First-principles data

BaTiS3 (P4mm) | SOGGA (remark: doubtful) | calculated bandgap 0.00 eV [measured: BaTiS3 (hexagonal, P63cm): band gap = 0.3 eV (approximate value)]
mercuric selenide (Pnma), -2.25% biaxial strain in the (100) plane | PET-OMAD-S+D3(BJ) (machine-learned potential) (remark: doubtful: it relaxed to a cell whose proportions differ from the given one's by over 8%; without LO-TO splitting) | highest-frequency Γ mode without LO–TO splitting 200 cm-1 [measured: unstrained HgSe (F-43m): highest zone-centre phonon = 133 cm⁻¹ (90 K, Raman scattering)]
Sc3PtZn3Si2 (P-62m) | PBEsol | second-order elastic constant C33 167.0 GPa | second-order elastic constant C44 85.65 GPa | Poisson's ratio (Hill) 0.285 | longitudinal acoustic velocity (polycrystalline average) 5.429 km/s | polycrystalline transverse sound velocity 2.977 km/s | elastic-constant Debye temperature TD 388.7 K
La₄AuGa (P4/mmm) | r2SCAN | V/N 29.6 Å³ per atom
Rb₂SeCl₄IBr (I4mm) | PBEsol | effective mass of electrons 0.40 mₑ
PbGeO₄ (P2₁/c) | WC | incompressibility 174 GPa
CuTaAl₆ (P4/mmm) | vdW-DF-C09 | calculated bandgap 0.00 eV
BaPtH2 (R-3m) | WC | hole conductivity effective mass (directional harmonic mean) 0.544 mₑ
calcium indate (Fd3̄m) | PBEsol | V/N 14.2 Å³ per atom
InGa₃P₂As₂ (R3m), +2.25% shear strain between [0001] and [1-100] | MVS | calculated minimum vertical band gap 1.397 eV
MnCo₂Pt (P4/mmm) | HSE06 (remark: without LO-TO splitting) | highest-frequency Γ mode without LO–TO splitting 261 cm-1
NbGe2 (I4/mmm) | optB88-vdW | lowest zone-center optical phonon frequency (negative if imaginary) 137.6 cm-1
ordered LaTe₀.₅S₀.₅ (R3m), on the lattice of Y2TeS | r²SCAN+SOC | mean density of states in a window of roughly ±0.2 eV centred on EF 0.163 states/eV per atom | avg. Fermi velocity vF 3.610 10⁵ m/s
CuRhPt4Al6 (I4/mmm) | PET-OMat-S (machine-learned potential) (remark: without LO-TO splitting) | highest-frequency Γ mode without LO–TO splitting 333 cm-1
CoPd₅ (Cmmm) | PET-OMat-S (machine-learned potential) | lowest zone-center optical phonon frequency (negative if imaginary) 119.6 cm-1
Cs₄Na₂Li₂TeSe₃ (Fmm2) | r²SCAN+D3(BJ) | hole conductivity effective mass (directional harmonic mean) 1.038 mₑ
BaSrPt2Ge6 (Amm2) | MACE-MPA-0 (machine-learned potential) | ΔHf -0.63 eV/atom
YAgO₂ (P6₃/mmc), at 12 GPa | PBEsol | total (electronic + ionic) dielectric constant 9.9
Ti₄N₄At₃Br (Fmm2), on the lattice of Hf4N4At3Br | r²SCAN+D3(BJ) | mean nearest-neighbor separation 2.339 Å | average of the 4 shortest interatomic distances from the Ti site 2.067 Å
GeSi₃C₃Sn (Pmm2) | rVV10 | mean density of states in a window of roughly ±0.2 eV centred on EF 0.183 states/eV per atom
HgIn₄As₄Se (R3m) | HISS | calculated minimum vertical band gap 0.558 eV
palladium diselenide (P2₁/c) | PBEsol (remark: doubtful: the cell's symmetry or starting geometry may have kept it from a lower structure; without LO-TO splitting) | highest-frequency Γ mode without LO–TO splitting 240 cm-1 [measured: PdSe2 (orthorhombic puckered pentagonal layered, Pbca): highest zone-centre phonon = 271.5 cm⁻¹ (300 K, Raman)]
Ti₅MoCN₅ (P3m1) | HSE06 | ΔHf -1.43 eV/atom
SnGe7Si4 (P1), -0.8% biaxial strain in the (001) plane | HSE06 | calculated bandgap 0.89 eV
Sr₄Ir₄CdInSi₂ (I4mm) | optB88-vdW | mean density of states in a window of roughly ±0.4 eV centred on EF 0.402 states/eV per atom
SrSn₅ (P6/mmm) | LDA (remark: without LO-TO splitting) | highest-frequency Γ mode without LO–TO splitting 159 cm-1
RbSnP (R3m) | HSE06 | V/N 31.4 Å³ per atom
LiH₂PO₃S (Cm) | TPSS | calculated minimum vertical band gap 4.907 eV
RuAl₂ (I4/mmm), -1.5% uniaxial strain along [110] | HSEsol | V/N 13.3 Å³ per atom
Pt₃Pd₂ (P3̄m1) | HSE06 | V/N 15.0 Å³ per atom
NaSr2SbO (P4/mmm) | PBEsol (remark: without LO-TO splitting) | highest-frequency Γ mode without LO–TO splitting 305 cm-1
In₅AlP₃As₃ (P3m1) | SCAN | calculated bandgap 0.65 eV